First-principles data

B2 ZnTm / BEEF-vdW / elastic stiffness coefficient c33: 93.2 GPa / elastic stiffness coefficient c44: 48.1 GPa / elastic stiffness coefficient c66: 48.1 GPa [expt.: C44 52.2 GPa (300 K)]
RbFeMo2O8 (P-3m1) / PBE (remark: in its own antiferromagnetic order) / net magnetic moment μ: 0.0 μ_B/atom
rock-salt HoN, r²SCAN-relaxed geometry / LAK (remark: 4f levels left out) / calculated minimum vertical gap between the valence and conduction bands: 1.04 eV [expt.: HoN (Fm-3m): smallest direct gap 1.48 eV (film, optical spectroscopy)]
ScOs2 (P63/mmc) / HSE06+D3 / cell parameter a: 5.091 angstrom / unit-cell edge length c: 8.485 angstrom [expt.: a = 5.179, c = 8.484 Å (hexagonal Laves C14, MgZn2-type, 300 K, powder XRD)]